Computed values

r2SCAN meta-GGA gives CaCuGe2Zn (I-4m2, tetragonal) a density of states within about 0.2 eV of the Fermi energy of 0.184 states/eV per atom, a direction-averaged ω_p of 4.902 eV, an intraband plasma frequency ω_p (E ∥ ab) of 5.223 eV, an intraband plasma frequency ω_p (E ∥ c) of 4.186 eV, a ρ × λ (directional average) of 19.54 10⁻¹⁶ Ω m² and a ρλ perpendicular to the c-axis of 17.73 10⁻¹⁶ Ω m². MS-PBEl gives F6FePb (Fm-3m, cubic) a density of states within about 0.2 eV of the Fermi energy of 0.109 states/eV per atom, a spin polarisation in the vicinity of the Fermi level of -43.48 % and a maximum local spin moment of 4.008 μB. MS2 predicts that BPtRh2Sc (P4/mmm, tetragonal) has a density of states within about 0.2 eV of the Fermi energy of 0.054 states/eV per atom. DFT (PBEsol) gives La6MnN2Zn (I4/mmm, tetragonal) (ε_biax = -2.4% in the (110) plane) a density of states within about 0.2 eV of the Fermi energy of 0.937 states/eV per atom, a spin polarisation in the vicinity of the Fermi level of -7.19 %, a maximum local spin moment of 3.630 μB, a strain energy of 8.673 meV per atom and a mean in-plane normal stress in the tension-positive convention of -2.634 GPa. r2SCAN meta-GGA gives AgPt5 (P4/mmm, tetragonal) (in the unit cell of AgAl5) a density of states within about 0.2 eV of the Fermi energy of 1.336 states/eV per atom, a direction-averaged ω_p of 5.426 eV, an intraband plasma frequency ω_p (E ∥ ab) of 5.984 eV, an intraband plasma frequency ω_p (E ∥ c) of 4.090 eV, a ρ × λ (directional average) of 7.839 10⁻¹⁶ Ω m² and a ρλ perpendicular to the c-axis of 6.163 10⁻¹⁶ Ω m². DFT-LDA predicts that F6HgNa3 (R3, rhombohedral) (remark: doubtful: the average over energy may be far from the value at the Fermi level itself, and can even change the other way) has a density of states within about 0.2 eV of the Fermi energy of 1.011 states/eV per atom. HSE06 hybrid DFT gives Pb2Y (Cmcm, orthorhombic) a density of states within about 0.2 eV of the Fermi energy of 0.457 states/eV per atom. GAM gives MoPd3Zn2 (P4/mmm, tetragonal) a density of states within about 0.2 eV of the Fermi energy of 0.517 states/eV per atom. DFT (PBEsol) predicts that MoSi2Ti3 (Fmm2, orthorhombic) (ε = +2% along [010], all other strain components zero) has a density of states within about 0.2 eV of the Fermi energy of 0.792 states/eV per atom, a strain energy of 6.144 meV per atom and a uniaxial tensile stress (negative in compression) of 6.381 GPa. r2SCAN+D3(BJ) predicts that iridium (ε_biax = -1.6% in the (111) plane) has a density of states within about 0.2 eV of the Fermi energy of 0.841 states/eV per atom, a Fermi velocity averaged over the Fermi surface of 8.399 10⁵ m/s, a direction-averaged ω_p of 11.17 eV, an intraband plasma frequency ω_p (E ∥ ab) of 11.15 eV, an intraband plasma frequency ω_p (E ∥ c) of 11.20 eV and a ρ × λ (directional average) of 3.640 10⁻¹⁶ Ω m². Experimentally, Ir (Fm-3m) has a product of resistivity and mean free path of 3.8 10⁻¹⁶ Ω m² (film, 295 K, by Fuchs' model, Fuchs-Sondheimer fit of resistivity against thickness). HSEsol predicts that LiO8 (C2) (-0.8% biaxial strain in the (001) plane) (remark: doubtful: the k-mesh, or the interpolation on it, may be too coarse) has a density of states within about 0.2 eV of the Fermi energy of 0.193 states/eV per atom. r2SCAN+SOC gives As3BaW (C2/m, monoclinic) a density of states within about 0.2 eV of the Fermi energy of 0.370 states/eV per atom. MVS gives CuMgPd2 (Fm-3m, cubic) a density of states within about 0.2 eV of the Fermi energy of 0.169 states/eV per atom and a Fermi velocity averaged over the Fermi surface of 10.29 10⁵ m/s. MS-B86bl gives GeSn (Pmna, orthorhombic) (-1% [010] uniaxial strain) a density of states within about 0.2 eV of the Fermi energy of 0.087 states/eV per atom. DFT-LDA predicts that CuGeSr (P6_3/mmc, hexagonal) ((11-20) in-plane biaxial strain of +1.6%, no out-of-plane cell relaxation) has a density of states within about 0.2 eV of the Fermi energy of 0.775 states/eV per atom, a strain energy of 4.455 meV per atom and a mean in-plane normal stress in the tension-positive convention of 2.063 GPa. WC gives trigonal barium disilicide (P-3m1, trigonal) (-1.2% [0001] uniaxial strain) a density of states within about 0.2 eV of the Fermi energy of 0.387 states/eV per atom, a Fermi velocity averaged over the Fermi surface of 5.819 10⁵ m/s, a strain energy of 0.603 meV per atom and a uniaxial tensile stress (negative in compression) of -0.727 GPa. LAK predicts that BaPdSi2Sn (I4mm, tetragonal) has a density of states within about 0.2 eV of the Fermi energy of 0.348 states/eV per atom. AM05 gives cobalt monoboride (P6_3/mmc, hexagonal) (in the unit cell of IrB) a density of states within about 0.2 eV of the Fermi energy of 0.326 states/eV per atom, a Fermi velocity averaged over the Fermi surface of 3.611 10⁵ m/s and a maximum local spin moment of 0.000 μB. OFR2 predicts that Ag2Al4CuIr (P3m1, trigonal) has a density of states within about 0.2 eV of the Fermi energy of 0.234 states/eV per atom. MS-B86bl predicts that C3Hf2Nb (P-3m1, trigonal) (+1.6% [0001] uniaxial strain) has a density of states within about 0.2 eV of the Fermi energy of 0.255 states/eV per atom, a strain energy of 4.345 meV per atom and a uniaxial tensile stress (negative in compression) of 7.171 GPa. HSE06 hybrid DFT gives AuCa2Ga3 (Cm, monoclinic) (-1.6% [001] uniaxial strain) a density of states within about 0.2 eV of the Fermi energy of 0.300 states/eV per atom, a strain energy of 1.418 meV per atom and a uniaxial tensile stress (negative in compression) of -1.431 GPa. r2SCAN meta-GGA gives CdGaSc2 (Fm-3m, cubic) a density of states within about 0.2 eV of the Fermi energy of 0.720 states/eV per atom and a Fermi velocity averaged over the Fermi surface of 3.052 10⁵ m/s. GFN1-xTB (tight binding) predicts that Ge9C (R3m) (-1.6% uniaxial strain along [0001]) has a density of states within about 0.2 eV of the Fermi energy of 0.148 states/eV per atom, a strain energy of 2.156 meV per atom and a uniaxial tensile stress (negative in compression) of -1.841 GPa. N12 predicts that BiMoSb (I4/mmm, tetragonal) has a density of states within about 0.2 eV of the Fermi energy of 0.563 states/eV per atom.